Computed values

Formula, Space group, System, Method, Remark, Result, measured
Fe3Ge (iron germanide), "Pm-3m, no. 221", "(111) surface plane, film thickness 8.3 Å", revPBE, -, density of states within about 0.2 eV of the Fermi level 0.636 states/eV per atom; spin polarisation near the Fermi level -53.72 %; largest spin moment on one atom 2.334 μB, -
WC-type TaN(11-20), -, film thickness 7.3 Å, WC, -, density of states within about 0.2 eV of the Fermi level 0.523 states/eV per atom, -
TaNb2CN2(010), "Imm2, no. 44", film thickness 4.4 Å, PBEsol, -, density of states within about 0.2 eV of the Fermi level 0.385 states/eV per atom, -
CaCo2P2 (calcium cobalt phosphide), "I4/mmm, no. 139", -, PBE, -, density of states within about 0.2 eV of the Fermi level 0.535 states/eV per atom; spin polarisation near the Fermi level 27.40 %; largest spin moment on one atom 0.581 μB, "ordered moment = 0.32 μB (collapsed tetragonal, powder, for Co, neutron diffraction)"
FeNiB2 (iron nickel boride), "Pmn21, no. 31", -, r2SCAN, doubtful, density of states within about 0.2 eV of the Fermi level 0.301 states/eV per atom, -
intermetallic V2FePd(110), "P4/mmm, no. 123", film thickness 3.8 Å, PBE, doubtful, density of states within about 0.2 eV of the Fermi level 1.278 states/eV per atom, -
PdNiSi, P3m1, "(11-20) surface, 7.9 Å film", r2SCAN, -, density of states within about 0.2 eV of the Fermi level 0.555 states/eV per atom, -
C49 TiSi2, Cmcm, "(001) surface, 5.3 Å film", r2SCAN, -, density of states within about 0.2 eV of the Fermi level 0.463 states/eV per atom, -
IrCoNiSi6 (iridium cobalt nickel silicide), "I4mm, no. 107", "(100) surface plane, film thickness 5.8 Å", revPBE, -, density of states within about 0.2 eV of the Fermi level 0.393 states/eV per atom, -
intermetallic RuCuAl2(110), "Cmme, no. 67", film thickness 6.4 Å, PBE, -, density of states within about 0.2 eV of the Fermi level 0.506 states/eV per atom, -
C16 Al2Cu(100), -, film thickness 12.0 Å, r2SCAN+rVV10, doubtful, density of states within about 0.2 eV of the Fermi level 0.331 states/eV per atom, -
TiNbC (titanium niobium carbide), "P3m1, no. 156", "(11-20) surface plane, film thickness 6.1 Å", PBEsol, -, density of states within about 0.2 eV of the Fermi level 0.852 states/eV per atom, -
Ru2Cu3Al5, C2/m, "(110) surface, 7.9 Å film", PBEsol, -, density of states within about 0.2 eV of the Fermi level 0.372 states/eV per atom, -
SrAuSi3 (strontium gold silicide), "I4mm, no. 107", "(100) surface plane, film thickness 6.7 Å", r2SCAN, doubtful, density of states within about 0.2 eV of the Fermi level 0.483 states/eV per atom, -
V2HfTa2C5 (vanadium hafnium tantalum carbide), "Immm, no. 71", "(010) surface plane, film thickness 6.6 Å", r2SCAN, -, density of states within about 0.2 eV of the Fermi level 0.309 states/eV per atom, -
IrRh5, C2/m, "(100) surface, 13.3 Å film", RPBE, -, density of states within about 0.2 eV of the Fermi level 1.442 states/eV per atom, -
intermetallic TaW(010), "Cmmm, no. 65", film thickness 9.3 Å, WC, -, density of states within about 0.2 eV of the Fermi level 0.800 states/eV per atom, -
MoCo2B4 (molybdenum cobalt boride), "Immm, no. 71", "(001) surface plane, film thickness 18.5 Å", PBEsol, -, density of states within about 0.2 eV of the Fermi level 0.353 states/eV per atom, -
W2B (tungsten boride), "I4/mcm, no. 140", "(101) surface plane, film thickness 9.0 Å", PW91, -, density of states within about 0.2 eV of the Fermi level 0.569 states/eV per atom, -
NbSSe, "R3m, no. 160", "two-dimensional crystal, 3 layers thick", LDA, -, density of states within about 0.2 eV of the Fermi level 0.888 states/eV per atom, -
delta-HfN(001), -, film thickness 6.7 Å, PW91, -, density of states within about 0.2 eV of the Fermi level 0.329 states/eV per atom, -
Heusler TiRu2Al, "Fm-3m, no. 225", -, LDA, -, density of states within about 0.2 eV of the Fermi level 0.876 states/eV per atom; mean Fermi velocity 3.405 10⁵ m/s, -
alpha-AgF2, "Pbca, no. 61", "two-dimensional crystal, 4 layers thick", r2SCAN+D3(BJ), -, density of states within about 0.2 eV of the Fermi level 0.553 states/eV per atom, -
TiNbO4 (titanium niobium oxide), "Cmmm, no. 65", "(010) surface plane, film thickness 13.6 Å", PBE, -, density of states within about 0.2 eV of the Fermi level 0.603 states/eV per atom, -